| compound | space group | case | theory | remark | cell volume per atom [Å^3/atom] | experiment |
|---|---|---|---|---|---|---|
| orthorhombic SiO2 | P212121, orthorhombic | ε_biax = +1% in the (001) plane | PBEsol | - | 15.2 | unstrained SiO2 (P212121): volume = 15.57 Å³/atom (diffraction) |
| orthorhombic CoCu6 | Fmmm, orthorhombic | - | MACE-MPA-0 (machine-learned potential) | - | 11.9 | - |
| triclinic C7H7Cl2CuN7 | P-1, triclinic | at 3 GPa | CHGNet 0.3.0+D3(BJ) (machine-learned potential) | - | 9.2 | C7H7Cl2CuN7 (P-1) at ambient pressure: volume = 12.40 Å³/atom (173 K, diffraction) |
| orthorhombic MnCoNi14 | Amm2, orthorhombic | under uniaxial strain of -3.6% in the [010] direction | PBEsol | - | 10.3 | - |
| CaZnBiSb | I4/mmm | +0.5% biaxial strain in the (100) plane | HSE06 | - | 27.2 | - |
| tetragonal La2NP | P4/nmm, tetragonal | - | optPBE-vdW | - | 24.5 | - |
| tetragonal Ca2HfS2Se2 | I4/mmm, tetragonal | - | PET-OMat-S (machine-learned potential) | - | 25.7 | - |
| orthorhombic La4Ir3Sn | Pmm2, orthorhombic | at 3 GPa | PET-OMAD-S (machine-learned potential) | doubtful: it relaxed to a cell whose proportions differ from the given one's by over 8% | 24.2 | - |
| orthorhombic Mg3CuZn2CdSi2 | Amm2, orthorhombic | - | r²SCAN | - | 17.1 | - |
| monoclinic Nb2Mo5 | C2/m, monoclinic | - | PET-OMAD-S (machine-learned potential) | - | 15.9 | - |
| BaIn6Sn2 | P4/mmm | - | r2SCAN+SOC | - | 29.5 | - |
| LaGaO3 | Pm-3m | - | r²SCAN | - | 11.7 | LaGaO3 (Pnma): volume = 11.78 Å³/atom (diffraction) |
| tetragonal TlInCuCl2Br2 | I4mm, tetragonal | - | PET-MAD-S 1.6 (machine-learned potential) | doubtful: it relaxed to a cell whose proportions differ from the given one's by over 8% | 26.9 | - |
| rhombohedral Ba3Ce4O9 | R3, rhombohedral | - | MACE-MPA-0 (machine-learned potential) | - | 19.0 | - |
| alpha-Li3N | - | ε_biax = +2% in the (0001) plane | LDA | - | 11.2 | unstrained Li3N (P6/mmm): volume = 11.36 Å³/atom (diffraction) |
| Ga3Se2S | P3m1 | - | r2SCAN+D3(BJ) | - | 23.4 | - |
| cubic NaPbCoH6 | F-43m, cubic | - | MACE-MPA-0 (machine-learned potential) | - | 10.6 | - |
| tetragonal MgZnS2 | P-4m2, tetragonal | ε_biax = +1.5% in the (001) plane | SevenNet-l3i5 (machine-learned potential) | - | 21.9 | - |
| rhombohedral InSb | R-3m, rhombohedral | - | HSE06 | - | 27.9 | InSb (F-43m): volume = 34.12 Å³/atom (diffraction) |
| CaCuAs | P4/nmm | - | PBEsol | - | 18.9 | - |
| monoclinic Zr2V2C3 | C2/m, monoclinic | - | r²SCAN | - | 12.4 | - |
| orthorhombic Zn2Ni12CuAg | Cmmm, orthorhombic | ε_biax = -2.25% in the (001) plane | PET-OMat-S (machine-learned potential) | - | 11.3 | - |
| tetragonal Pt4Cu3Al | I4/mmm, tetragonal | ε_biax = +2% in the (001) plane | PBEsol | - | 13.5 | - |
| monoclinic HfTiS3Se | Pm, monoclinic | - | HSE06+D3(BJ) | - | 20.0 | - |
| rhombohedral CsErO2 | R-3m, rhombohedral | - | PBEsol | - | 17.7 | - |
| hexagonal C40 TiSi2 | - | - | LDA | - | 13.5 | TiSi2 (Fddd): volume = 14.14 Å³/atom (diffraction) |
| monoclinic HfSi3S8 | C2/m, monoclinic | - | PBEsol | - | 17.8 | - |
| MgHfNbAg | P4mm | - | TM | - | 18.8 | - |
| rhombohedral KTlI2 | R-3m, rhombohedral | - | SOGGA11-X | - | 45.9 | - |
| triclinic C5H4N2O3S2 | P-1, triclinic | at 1 GPa | HSE06+D3 | - | 10.5 | C5H4N2O3S2 (P-1) at ambient pressure: volume = 11.38 Å³/atom (293 K, diffraction) |
| tetragonal Pd5Ag | P4/mmm, tetragonal | - | r²SCAN | - | 15.3 | - |
| trigonal ScInAlN3 | P3m1, trigonal | - | r²SCAN | - | 13.5 | - |